Simulation summary

formula  space group  system  experiment  theory  remark  result
inverse spinel NiGa₂O₄  Imma  temperature: 300  NiGa2O4 (alloy, Fd-3m): thermal conductivity = 4 W/(m K) (film, 40 nm, 295 K, time-domain thermoreflectance), thermal conductivity = 9 W/(m K) (film, 50 nm, 295 K, time-domain thermoreflectance)  r2SCAN+U  without scattering by spins  lattice thermal conductivity in its best direction at 300 K by the Boltzmann equation in r2SCAN+U 36.68 W/(m K); mean lattice thermal conductivity with one isotope of each element at 300 K by the Boltzmann equation in r2SCAN+U 37.09 W/(m K); lattice thermal conductivity along a at 300 K by the Boltzmann equation in r2SCAN+U 36.64 W/(m K); lattice thermal conductivity along b at 300 K by the Boltzmann equation in r2SCAN+U 36.68 W/(m K); lattice thermal conductivity along c at 300 K by the Boltzmann equation in r2SCAN+U 36.16 W/(m K)
Ga₆ON₅  P3m1  -  -  GGA-PBEsol  -  density 5.97 g/cm³; energy above competing phases 120 meV/atom; states at Fermi level 0.16 per eV per atom
hafnium cobalt tin antimonide Hf₂Co₂SnSb  P-4m2  double counting: fixed, bands: r2scan, kelvin: 600, wavelength: 5000  -  r2SCAN+DMFT at 600 K with no U on the anions and a fixed double counting  -  paramagnet's gap in DMFT's optics 0.0 eV; reflectance at 5000 nm by DMFT 88 %; solar absorptance of a flat surface by DMFT 58 %
titanium tungsten silicide TiWSi₄  P4/mmm  -  -  GGA-PBEsol  -  density 7.01 g/cm³; energy above competing phases 80 meV/atom; states at Fermi level 0.32 per eV per atom